Simulation summary

formula & space group & system & theory & remark & result & lab value \\
\hline
Be8HfTa3 & #69 & - & r2SCAN-L & doubtful: it includes the strain energy of another functional's geometry & enthalpy of formation -0.22 eV atom⁻¹ & - \\
Ba2TiOS3 & #71 & - & DFT (PBEsol) & - & mean atomic volume 21.8 Å^3/atom & - \\
Ac2HfN2Se2 & #139 & - & mBEEF & - & enthalpy of formation -1.96 eV atom⁻¹ & - \\
Pb3O4 & #135 & +2% (100) biaxial strain & DFT (r2SCAN) & - & mean atomic volume 18.9 Å^3/atom & unstrained Pb3O4 (P42/mbc): volume = 18.20 Å³/atom (293 K, diffraction) \\